Simulation summary

According to PBEsol, GaAl2PAs2 [P3m1] (at 1.5 GPa) has a static relative permittivity of 12.0. According to r2SCAN+D3(BJ)-ATM, fluorite-type SrCl2 (-2% isotropic strain within the (001) plane) has a static relative permittivity of 6.7. Experiment gives unstrained SrCl2 (Fm-3m) a static permittivity of 9.19 (298 K). At the PBE level, ScIn2AlN4 [P-42m] (on the lattice of ScGa2AlN4) shows a static relative permittivity of 10.0. At the PBE level, NaSnP [P63mc, #186] (+3% isotropic strain within the (10-10) plane) (remark: doubtful) shows a static relative permittivity of 17.4. According to PBE, InAl3As4 [P-43m, #215] (+2.25% strain along [001], no Poisson relaxation) (remark: doubtful) has a static relative permittivity of 13.7. According to PBEsol, ScTlS2 [P63/mmc, #194] (+1% isotropic strain within the (10-10) plane) has a static relative permittivity of 30.1. At the PBEsol level, RbBr [F-43m, #216] shows a static relative permittivity of 3.4. In the lab, RbBr (NaCl structure, Fm-3m) shows a static permittivity of 4.95 (350 K). According to PBE, ScInN2 [R-3m, #166] has a static relative permittivity of 48.8. At the PBE level, 3C-SiC (at 4 gigapascals) shows a static relative permittivity of 10.3. In the lab, SiC (3C, F-43m) at ambient pressure shows a static permittivity of 9.7 (298 K). At the LDA level, wurtzite BN (at 2 gigapascals) shows a static relative permittivity of 6.6. In the lab, BN (phase not stated) at ambient pressure shows a static permittivity of 4.2 (ceramic, at 60 Hz). At the PBE level, α-Ge3N4 shows a static relative permittivity of 10.1. As measured, Ge3N4 (phase not stated) has a static permittivity of 6.5 (film). At the PBE level, LiF2H [R-3m, #166] shows a static relative permittivity of 9.3. At the PBE level, TiO2 [P6222, #180] shows a static relative permittivity of 8.6. Experiment gives TiO2 (rutile, P42/mnm) a static permittivity of 90 (microwave substrate). According to PBE, γ-Si3N4 [Fd-3m, #227] has a static relative permittivity of 12.8. Measurements on Si3N4 (phase not stated) find a static permittivity of 7.5 (300 K). According to PBEsol, HfSiO4 [I41/amd, #141] ([110]–[001] shear strain: +4.5%) has a static relative permittivity of 11.9. Experiment gives unstrained HfSiO4 (I41/amd) a static permittivity of 9.71 (powder, LCR meter at 1 MHz). At the PBE level, HCdOCl [P63mc] shows a static relative permittivity of 8.3. At the PBEsol level, B1 NaI (+2.4% isotropic strain within the (110) plane) shows a static relative permittivity of 7.9. When unstrained NaI (NaCl structure, Fm-3m) is measured, the static permittivity is 7.46 (350 K). According to PBE, CaBe2As2 [P-3m1, #164] has a static relative permittivity of 16.3. According to PBEsol, Sr2HfSnO6 [P4/m, #83] has a static relative permittivity of 39.0. According to PBEsol, TiSiC2 [R3m, #160] (lattice parameters set to ZrSiC2 values) (remark: doubtful) has a static relative permittivity of 21.8. At the PBE+D3(BJ) level, InGa3Se2S2 [P3m1] (at 6 GPa) (remark: doubtful) shows a static relative permittivity of 10.5. At the r2SCAN level, Ga4P3As [Amm2, #38] (uniaxial [100] strain of +2.25%) shows a static relative permittivity of 12.1. At the PBE level, InScO3 [P63/mmc, #194] shows a static relative permittivity of 16.8. According to PBE, YSc2InN4 [P2/m, #10] (uniaxial [001] strain of +0.5%) (remark: doubtful) has a static relative permittivity of 59.1.